We ran DFT-HSE06 on CdPdIn<sub>2</sub>Te<sub>4</sub> (I-42m) and found that its computed energy gap is 0.00 eV.
When Se<sub>2</sub>S (C2) is calculated with HSE06 with spin-orbit coupling, the computed energy gap is 2.32 eV.
We ran DFT-HSE06 on K<sub>3</sub>Sr<sub>2</sub>Ca<sub>2</sub>Bi<sub>3</sub>F<sub>20</sub> (Cmm2) and found that its computed energy gap is 6.10 eV.
We ran DFT-HSE06 on Ga<sub>23</sub>Ge<sub>2</sub>As<sub>11</sub>P<sub>12</sub> (P3m1) (spin-paired calculation) and found that its computed energy gap is 0.33 eV.
When K2TiO3 (Cmce) is calculated with DFT-HSE06, the computed energy gap is 5.74 eV.
When InAlSe<sub>2</sub> (C2/c) is calculated with DD-r2SCANH with spin-orbit coupling, the computed energy gap is 0.77 eV.
When Ca<sub>4</sub>Cd<sub>2</sub>As<sub>2</sub>Te<sub>3</sub> (P-3m1) is calculated with r2SCAN+rVV10, the computed energy gap is 1.18 eV.
We ran DFT-r2SCAN on Ti13Ni6Pt12N6 (Pm-3m) and found that its computed energy gap is 0.00 eV.
We ran DFT-r2SCAN on La<sub>4</sub>CuAl<sub>3</sub>O<sub>12</sub> (P-1) and found that its computed energy gap is 1.38 eV.
We ran r2SCAN+rVV10 on BaHgSe<sub>2</sub> (Pnma) and found that its computed energy gap is 1.14 eV. Measurements on BaHgSe2 (Pmc21) find a band gap of 1.56 eV (optical diffuse reflectance spectroscopy).
When GeSi<sub>3</sub>H<sub>2</sub>Cl<sub>2</sub> (Pm) is calculated with DFT-HSE06, the computed energy gap is 2.45 eV.
When AlTa<sub>2</sub>CS<sub>2</sub> (P6<sub>3</sub>/mmc) is calculated with r2SCAN+rVV10, the computed energy gap is 0.00 eV.
We ran DFT-HSE06 on SrNdSbS<sub>4</sub> (Pnma) (remark: 4f levels left out) and found that its computed energy gap is 1.99 eV.
When Al7TiV7BO28 (P1) is calculated with DFT-HSE06, the computed energy gap is 2.41 eV.
When Ta4NbRe5 (Pm) is calculated with DFT-r2SCAN, the computed energy gap is 0.00 eV.
When Rb<sub>3</sub>KPd<sub>2</sub>Te<sub>2</sub>O<sub>10</sub> (P2<sub>1</sub>/m) is calculated with DFT-r2SCAN, the computed energy gap is 1.85 eV.
When NaLaCuWO6 (P21/m) is calculated with DFT-HSE06, the computed energy gap is 3.72 eV.
When Zn2AsBr (Pna21) is calculated with DFT-HSE06, the computed energy gap is 2.27 eV.
When Pb<sub>15</sub>GdPS<sub>15</sub> (I4mm) is calculated with DFT-HSE06, the computed energy gap is 0.75 eV.
We ran DFT-r2SCAN on Hf<sub>3</sub>Zr<sub>2</sub>N<sub>4</sub> (C2/m) and found that its computed energy gap is 0.00 eV.
When Ti5Au4 (P4/nmm) is calculated with DFT-r2SCAN, the computed energy gap is 0.00 eV.
When Ca<sub>4</sub>GeSeS<sub>4</sub> (C2/m) is calculated with DFT-HSE06, the computed energy gap is 0.92 eV.
We ran r2SCAN+rVV10 on Bi<sub>2</sub>ZnF<sub>12</sub> (R-3) and found that its computed energy gap is 2.81 eV.
When Ba<sub>3</sub>IrO<sub>6</sub> (P2<sub>1</sub>/c) is calculated with DFT-HSE06, the computed energy gap is 1.97 eV.